compound  space group  case  theory  volume per atom [Å3/atom]  experiment
Pb2Zr2N3F3  Pmmm  -  r2SCAN+rVV10  14.9  -
AlB2N3  P6_3/mmc  -  rev-vdW-DF2  11.3  -
natrite (Na2CO3)  -  -  MACE-MPA-0 (machine-learned potential)  12.2  volume 11.56 Å³/atom (295 K, diffraction)
Sr3GaNbO7  I4mm  (001) biaxial strain, ε = -1%  PBEsol  13.3  -
W2MoO9  Cmmm  -  PET-OMat-S (machine-learned potential)  15.5  -
Na2Mn2AsSb  P4mm  uniaxially strained by +2.4% along [110]  PET-OMat-S (machine-learned potential)  20.5  -
Ba2TiSnO6  P4/mmm  uniaxially strained by +1.2% along [001]  rigid-ion Morse (force field)  13.5  -
InTe  R3m  -  PBE+D3(BJ)  35.2  InTe (Fm-3m): volume 29.22 Å³/atom (diffraction)